Calculated properties

[DFT (PBEsol)] ZrTi2HfO8 in Cmmm: frequency of the lowest Γ-point optical mode (negative values denote imaginary frequencies) = -169.3 1/cm
[optB86b-vdW] InGa3Te4I4 in P1 (remark: doubtful: it includes the strain energy of another functional's geometry): enthalpy of formation = -0.53 eV per atom
[optB88-vdW] trigonal Se, +1.5% uniaxial strain along [1-100] (remark: doubtful: it relaxed to a cell whose proportions differ from the given one's by over 8%): frequency of the lowest Γ-point optical mode (negative values denote imaginary frequencies) = 113.5 1/cm
[HSE06 hybrid DFT] Be2ZnCdSe4 in Pm: calculated band gap = 2.79 eV
[HSE06 hybrid DFT] CaMgScIn in F-43m: enthalpy of formation = -0.28 eV per atom
[DFT (PBEsol)] Ca4GeTe5 in I4: static dielectric constant = 20.7
[DFT (PBEsol)] Fr5CuO2Se in P4/mmm: effective mass of electrons = 0.37 mₑ
[r2SCAN meta-GGA] Ru3ZrSi2 in P-3m1: calculated band gap = 0.00 eV
[r2SCAN+rVV10] W2V2SSe7 in P3m1: net magnetization = 0.16 μB/atom
[MACE-MPA-0 (machine-learned potential)] PbPtO4 in P2/m: G_VRH = 53.24 GPa, Young's modulus E in the Hill approximation = 132.7 GPa, Voigt-Reuss-Hill Poisson ratio ν_VRH = 0.246, polycrystalline P-wave velocity = 4.020 km s⁻¹, shear sound speed (polycrystalline) = 2.332 km s⁻¹, elastic Debye temperature θ_D = 326.2 K
[r2SCAN+D3(BJ)] stibnite Sb2S3, +2% uniaxial strain along [001] (remark: without LO-TO splitting): top zone-centre optical mode = 347 1/cm
[r2SCAN meta-GGA] RaAu2Cl6 in Immm: atomic volume = 28.6 A^3/atom
[MACE-MPA-0 (machine-learned potential)] Ga5Al2SbAs6 in R3m, +3% uniaxial strain along [11-20]: frequency of the lowest Γ-point optical mode (negative values denote imaginary frequencies) = 28.90 1/cm
[PET-OMat-S (machine-learned potential)] LiO in P42/mnm, -1.6% uniaxial strain along [100] (remark: without LO-TO splitting): top zone-centre optical mode = 842 1/cm [experiment: unstrained LiO (P63/mmc): highest zone-centre phonon 790 cm⁻¹ (powder, Raman)]
[DFT (PBEsol)] KNaCa2F2Br4 in Amm2: frequency of the lowest Γ-point optical mode (negative values denote imaginary frequencies) = 36.96 1/cm, mean clamped-ion dielectric constant = 2.784, orientationally averaged refractive index in the long-wavelength limit = 1.669
[HSE06+D3(BJ)] 1T-TaSe2 in P-3m1: density of electronic states g(E) within roughly 0.2 eV on either side of the Fermi level = 0.373 states/eV per atom, average Fermi velocity = 7.129 10⁵ m/s